| crystal | space group | system | theory | remark | result | experimental value |
|---|---|---|---|---|---|---|
| Hf$_{4}$Fe$_{3}$Co | Pmmm, No. 47 | - | DFT (PBEsol) | - | density of states N(E) averaged over approximately E$_{F}$ ± 0.2 eV 0.618 states/eV per atom; spin polarization near the Fermi level 38.92 %; largest local spin magnetic moment μ$_{spin}$ 0.538 Bohr magnetons; MCA energy (positive for easy-axis anisotropy) 0.001 meV/atom; magneto-crystalline anisotropy energy (MAE) per volume (positive values favour an easy axis) 0.014 MJ/m³; orbital moment of the most magnetic element 0.037 Bohr magnetons | - |
| CuAgZnBr$_{4}$ | P1, No. 1 | P1 configuration, 50% heteroatomic pairs | GW (G₀W₀@r2SCAN) | - | calculated band gap E$_{g}$ 2.77 eV | - |
| C3H12TlN | R3m, no. 160 | at 3 GPa | SCAN+rVV10 | - | mean atomic volume 8.4 Å3/atom | - |
| Mo$_{4}$SiC$_{2}$P | P$\bar{6}$m2, No. 187 | - | r2SCAN meta-GGA | - | mean atomic volume 12.8 Å3/atom | - |
| Mn3Ir | I4/mmm | +1.2% biaxial strain in the (001) plane | r2SCAN meta-GGA | doubtful | density of states N(E) averaged over approximately E$_{F}$ ± 0.2 eV 0.774 states/eV per atom; spin polarization near the Fermi level -16.15 %; largest local spin magnetic moment μ$_{spin}$ 3.149 Bohr magnetons | unstrained Mn3Ir (L12 (AuCu3 type), Pm-3m): ordered moment 2.6 μB (for Mn) |
| Hf$_{3}$V$_{2}$C$_{2}$N$_{3}$ | R3m, No. 160 | - | MACE-MPA-0 (machine-learned potential) | - | mean atomic volume 10.8 Å3/atom | - |
| Fe$_{3}$CoPtNi | P4mm, No. 99 | - | PET-OMat-S (machine-learned potential) | - | c$_{11}$ 128.4 GPa; c$_{12}$ 205.6 GPa; c$_{13}$ 136.3 GPa; c$_{33}$ 246.0 GPa; c$_{44}$ 94.04 GPa | - |
| YHCl$_{2}$ | P6$_{3}$/mmc, No. 194 | -0.5% strain applied along the [1$\bar{1}$00] axis | DFT-LDA | - | hole effective mass (harmonic mean over directions) 1.631 m_0 | - |
| Ir7Cd | Fm-3m | on the lattice of Ir7Ga | rMS-RPBEl | doubtful | density of states N(E) averaged over approximately E$_{F}$ ± 0.2 eV 0.750 states/eV per atom | - |
| ScPt$_{2}$Ga | Cmcm, No. 63 | - | DFT (PBEsol) | without LO-TO splitting | top zone-centre optical mode 270 1/cm | - |
| KTlZn2As2 | P-3m1 | on the lattice of KTlZn2P2 | r2SCAN meta-GGA | - | CBM effective mass 0.32 m_0 | - |
| Nb3Cr2Mo4 | P-3m1 | on the lattice of Nb3W2Mo4 | LDA (VWN) | doubtful | density of states N(E) averaged over approximately E$_{F}$ ± 0.2 eV 0.680 states/eV per atom | - |
| Au7Zn2 | P-31m | - | SevenNet-l3i5 (machine-learned potential) | - | heat of formation -0.11 eV atom⁻¹ | - |
| Mn$_{2}$CuCd | F$\bar{4}$3m, No. 216 | - | r2SCAN meta-GGA | - | magnetic moment 0.03 μB/atom | - |
| BaIrO3 | P63/mmc | - | OFR2 | - | mean atomic volume 14.3 Å3/atom | BaIrO3 (Pm-3m): volume 13.79 Å³/atom (diffraction) |
| Cu2GeSTe2 | Imm2 | +0.75% shear strain between [100] and [010] | DFT (PBEsol) | - | calculated band gap E$_{g}$ 0.00 eV | - |
| As5P3 | P1 | P1 order with 58% unlike pairs | SOGGA | doubtful: it includes the strain energy of another functional's geometry | relative energy vs. the P1 ordering with 75% heteroatomic pairs -10.60 meV/atom | - |
| Ni2Cu4Al | C2/m | - | DFT-LDA | - | density of states N(E) averaged over approximately E$_{F}$ ± 0.2 eV 0.483 states/eV per atom | - |
| AuBiTe | C2/c, No. 15 | (001) biaxial strain, ε = +0.8% | HSE06 hybrid DFT | - | lattice constant a 12.27 angstrom; cell parameter along the b axis 4.770 angstrom; lattice constant c 12.75 angstrom; density 9.878 g/cc; mean NN distance 2.757 angstrom; minimum first-shell distance around Au 2.734 angstrom | - |
| RbAgF$_{6}$ | R$\bar{3}$, No. 148 | - | HSE06 hybrid DFT | - | density 3.803 g/cc; lattice constant a 7.782 angstrom; lattice constant c 7.676 angstrom | - |
| LaPt3Ge | P4mm | - | OFR2 | - | mean atomic volume 19.0 Å3/atom | - |
| orthorhombic CaZrO3 | Pnma | - | B3PW91 | - | calculated band gap E$_{g}$ 5.96 eV | - |
| PbGeSeO$_{6}$ | P312, No. 149 | +1.5% strain applied along the [0001] axis | MACE-MPA-0 (machine-learned potential) | - | mean atomic volume 13.5 Å3/atom | - |
| Ta8Ru3Zn | P4/mmm | at 12 GPa | HISS+SOC | - | density of states N(E) averaged over approximately E$_{F}$ ± 0.4 eV 0.466 states/eV per atom | - |